| compound | space group | system | observed | theory | remark | result |
|---|---|---|---|---|---|---|
| NiWO4 | P2/c | -1.5% uniaxial strain along [001] | unstrained NiWO4 (P2/c): ordered moment = 2.25 μB (single crystal, for Ni, single-crystal neutron diffraction) | DFT (PBEsol) | - | largest on-site spin moment 1.541 μ_B; strain-induced change in total energy 1.867 meV/atom; uniaxial stress σ (positive in tension) -3.608 GPa |
| face-centered cubic Ag | - | - | bulk modulus = 103.6 GPa (fcc, 298 K) | optB88-vdW | - | compression modulus 109 GPa |
| ordered AuCl₀.₅I₀.₅ | R3̄m | - | - | r2SCAN+D4 | - | N(E) within ~0.2 eV of E_F 0.307 states/eV per atom; average Fermi velocity 4.555 10⁵ m/s |
| ScGaSi2O7 | C2 | - | - | DFT (PBE) | - | speed of sound (shear waves, polycrystal) 4.240 km s⁻¹; Debye temperature (elastic) 631.7 K |
| SiO₂ | P6₂22 | - | SiO2 (hexagonal, P3121): band gap = 8.9 eV (direct) | GLLB-SC | - | calculated band gap E_g 9.8 eV |
| ordered InP₀.₈Sb₀.₁As₀.₁ | Pm | - | - | DFT (PBE) | - | calculated band gap E_g 0.0 eV |
| Sn4S7Se | R3m | -0.8% biaxial strain in the (10-10) plane | - | PET-MAD-S 1.6 (machine-learned potential) | - | strain-induced change in total energy 0.945 meV/atom; mean in-plane stress σ_∥ (positive = tensile) -0.793 GPa |
| Li₂BiVO₆ | P4/m | - | - | DFT-LDA | - | formation enthalpy -1.8 eV/atom |
| Co2NiSi6 | I4/mmm | +2% uniaxial strain along [110] | - | DFT (PBE) | - | N(E) within ~0.2 eV of E_F 0.254 states/eV per atom; strain-induced change in total energy 2.102 meV/atom; uniaxial stress σ (positive in tension) 2.337 GPa |
| La₂TiRuO₆ | P4/mmm | - | - | DFT-LDA | - | average volume per atom 12 Å³/atom |
| ordered Ca₀.₅Sr₀.₅TiO₃ | P4/mmm | - | - | DFT (PBEsol) | - | lattice parameter a 5.479 Å; unit-cell edge length c 3.873 Å; crystallographic density D_x 4.562 g/cc; average nearest-neighbor distance ⟨d_NN⟩ 2.096 Å |
| SnSi₂ | I4̄m2 | - | - | DFT (PBEsol) | without LO-TO splitting | highest phonon wavenumber at q = 0 (without LO–TO splitting) 434 cm⁻¹ |
| HfTaGe₂Si₂ | C2 | - | - | MACE-MPA-0 (machine-learned potential) | - | average volume per atom 16 Å³/atom |
| KSbCrO₃ | Imm2 | - | - | HSE06 hybrid DFT | - | calculated band gap E_g 0.0 eV |
| MgAg₂SnSe₄ | C2/m | - | - | PET-OMAD-S (machine-learned potential) | without LO-TO splitting | highest phonon wavenumber at q = 0 (without LO–TO splitting) 219 cm⁻¹ |
| ordered W₀.₇₅Mo₀.₂₅SeTe | Pm | uniaxial strain ε = +2.4% along [100] | - | rev-vdW-DF2 | - | electron effective mass m* 0.53 m₀ |